DFT results

We ran MACE-MPA-0+D3(BJ) (machine-learned potential) on K3AlGa2Sb3H3 (#8) and found that its volume is 24.7 Å³ per atom.
We ran HSE12s+SOC on Mg4PdSn (#97) and found that its volume is 21.3 Å³ per atom.
As measured, Sc2O3 (Ia-3) has a volume of 11.89 Å³/atom (296 K, diffraction). When Sc2O3 (#60) is calculated with rigid-ion Morse (force field), the volume is 11.4 Å³ per atom.
We ran PET-MAD-S 1.6 (machine-learned potential) on Ga3AlP2As2 (R3m) (+1% biaxial strain in the (11-20) plane) and found that its volume is 21.9 Å³ per atom.
In the lab, unstrained MgTe (P63mc) shows a volume of 32.42 Å³/atom (diffraction). When MgTe (Fm-3m) (+1.5% biaxial strain in the (111) plane) is calculated with DFT (PBEsol), the volume is 26.3 Å³ per atom.
When Rb2Pb2STe2 (#12) is calculated with DFT (PBEsol), the volume is 40.2 Å³ per atom.
We ran HSEsol on PtPdCuSn (I-4m2) and found that its volume is 15.0 Å³ per atom.
When SrLa2AlO (P4/mmm) is calculated with optB86b-vdW, the volume is 25.6 Å³ per atom.
As measured, unstrained Li (Im-3m) has a volume of 21.61 Å³/atom (293 K, diffraction). We ran OFR2 on body-centered cubic Li (ε_[001] = -2.4%, uniaxial) and found that its volume is 19.6 Å³ per atom.
We ran MACE-MPA-0 (machine-learned potential) on Na2SrGeCl6 (#146) and found that its volume is 28.0 Å³ per atom.
We ran GAM on In3Al2PSb4 (#160) and found that its volume is 32.8 Å³ per atom.
We ran DFT (PBEsol) on MAX-phase Hf2SnN and found that its volume is 16.3 Å³ per atom.
When GeSi3C3Sn (#8) (+0.5% isotropic strain within the (010) plane) is calculated with DFT (PBEsol), the volume is 13.9 Å³ per atom.
When SnN (#189) is calculated with DFT (r2SCAN), the volume is 14.3 Å³ per atom.
When HfZrC (#31) is calculated with BEEF-vdW, the volume is 16.8 Å³ per atom.
We ran optB86b-vdW on TiMoSi2 (#12) and found that its volume is 14.5 Å³ per atom.
When InGaN2 (#166) (+0.8% isotropic strain within the (10-10) plane) is calculated with N12, the volume is 10.9 Å³ per atom.
We ran DFT (r2SCAN) on Sn3SeTeS (#5) (remark: doubtful: the cells may differ in a second way, such as a distortion that only some of them made, so their differences needn't come from the stated change) and found that its volume is 28.7 Å³ per atom.
We ran r2SCAN+SOC on TaNbMo2C3 (#160) and found that its volume is 11.8 Å³ per atom.
When Ag2CdSnSe4 (#121) is calculated with vdW-DF2, the volume is 31.7 Å³ per atom.
We ran MS2 on SrGeSSe (#123) and found that its volume is 25.6 Å³ per atom.
When Cd2Hg3S3Se2 (#44) (-1.2% isotropic strain within the (001) plane) is calculated with DFT (r2SCAN), the volume is 27.0 Å³ per atom.
When TiAuCuZn (F-43m) is calculated with DFT (PBEsol), the volume is 14.5 Å³ per atom.
When ScGaAlN3 (#107) (+3% isotropic strain within the (110) plane) is calculated with PET-MAD-S 1.6+D3(BJ) (machine-learned potential), the volume is 10.0 Å³ per atom.
We ran DFT (PBEsol) on NaCd2AlSe3S (#8) and found that its volume is 26.2 Å³ per atom.
When NaLi2AgI4 (#121) (ε_[110] = -1.5%, uniaxial) is calculated with optB88-vdW, the volume is 36.4 Å³ per atom.
We ran DFT (r2SCAN) on Hf2Au3Cu (#99) and found that its volume is 17.6 Å³ per atom.
We ran DFT (LDA) on ScPtNiCu (#47) and found that its volume is 13.2 Å³ per atom.
We ran r2SCAN+rVV10 on Ta3W2Ti (#35) and found that its volume is 17.0 Å³ per atom.
When Fr4Au4SeS3 (Imm2) is calculated with DFT (r2SCAN), the volume is 36.6 Å³ per atom.
When Fe2CoPd3 (#10) is calculated with PET-OMat-S (machine-learned potential), the volume is 13.7 Å³ per atom.
We ran DFT (r2SCAN) on Cu3O (#162) (P = 3 GPa) and found that its volume is 10.5 Å³ per atom.